Simulation summary

When Hf2Ba3O7 (space group I4/mmm) is calculated with WC, the volume is 15.6 Å³/atom.

When Y2N (space group R-3m) is calculated with GGA-PBEsol, the volume is 20.3 Å³/atom.

We ran GGA-PBEsol on Al2Ga3AsN2P2 (space group Cm) and found that its volume is 16.4 Å³/atom.

When Cu2GeSTe2 (space group Imm2) (-1.5% uniaxial strain along [001]) is calculated with HSE, the volume is 23.9 Å³/atom.

We ran GGA-PBEsol on Co2C (dicobalt carbide) (space group Pnnm) and found that its volume is 8.8 Å³/atom. As measured, it has a volume of 9.38 Å³/atom (diffraction).

We ran GGA-PBEsol on Mo4Ti (space group R-3m) and found that its volume is 15.3 Å³/atom.

When Si3Sn (space group C2/m) is calculated with r²SCAN, the volume is 23.4 Å³/atom.

We ran GGA-PBEsol on Ag3Cs3Sb2 (space group R-3m) and found that its volume is 35.6 Å³/atom.

When AlAuS2 (space group I4/mcm) is calculated with PET-OMat-S (machine-learned potential), the volume is 19.8 Å³/atom.

When SnSiAs2 (space group I-42d) is calculated with MS-B86bl, the volume is 24.1 Å³/atom.

We ran HSE12s on GaCuPt2 (space group P4/mmm) and found that its volume is 14.0 Å³/atom.

When Y2CaGeO6 (space group R-3) is calculated with r²SCAN, the volume is 12.6 Å³/atom.

We ran r²SCAN on PbCdF6 (space group R-3) (+1.5% biaxial strain in the (0001) plane) and found that its volume is 15.9 Å³/atom.

When Cd2SrO3 (space group Immm) is calculated with GGA-PBEsol, the volume is 14.7 Å³/atom.

We ran HSE on AgCoBa2N (space group P4/mmm) and found that its volume is 23.7 Å³/atom.

We ran PET-OMAD-S (machine-learned potential) on AlPd2 (space group C2/m) and found that its volume is 14.4 Å³/atom.

When In2LaNaI6 (space group R3) is calculated with PET-OMAD-S (machine-learned potential), the volume is 42.8 Å³/atom.

When SnZn2PtBa (space group I4mm) is calculated with MS0, the volume is 23.0 Å³/atom.

We ran r²SCAN on NbHfSc2O (space group P4/mmm) and found that its volume is 17.3 Å³/atom.

When ZnY2GeO6 (space group R-3) is calculated with r²SCAN, the volume is 11.1 Å³/atom.

We ran PET-MAD-S 1.6 (machine-learned potential) on SiGe (space group P3m1) (+4.5% biaxial strain in the (0001) plane) and found that its volume is 23.0 Å³/atom.

When Ni2B (dinickel boride) (space group I4/mcm) (at 3 GPa) is calculated with GGA-PBEsol, the volume is 8.4 Å³/atom. Experimentally, Ni2B (I4/mcm) at ambient pressure has a volume of 8.82 Å³/atom (diffraction).

When CoCs2S2F (space group P-3m1) (+2.25% uniaxial strain along [0001]) is calculated with ωB97X, the volume is 22.6 Å³/atom.

We ran r²SCAN on V2W3CN4 (space group P3m1) and found that its volume is 9.6 Å³/atom.

When γ′-Co3Nb is calculated with HSE, the volume is 11.5 Å³/atom.

When BiCdS2Br (space group C2/m) is calculated with GGA-PBEsol, the volume is 24.3 Å³/atom. Measurements on BiCdS2Br (C2/m) find a volume of 24.94 Å³/atom (293 K, diffraction).

When Pb3CdTe4 (space group C2/m) is calculated with r²SCAN, the volume is 33.1 Å³/atom.

When TiTaN (space group P4/nmm) is calculated with LDA, the volume is 12.2 Å³/atom.

We ran PET-OMat-S (machine-learned potential) on CuAl3 (space group P4/nmm) and found that its volume is 14.9 Å³/atom.

We ran HISS on RbCsGeBrCl3 (space group Imm2) and found that its volume is 34.9 Å³/atom.

When tetragonal Mn3Ge (space group I4/mmm) is calculated with CHGNet 0.3.0 (machine-learned potential) (remark: not the ground state), the volume is 11.8 Å³/atom.

When Ga2Na2S3Se (space group C2) is calculated with HSE, the volume is 24.0 Å³/atom.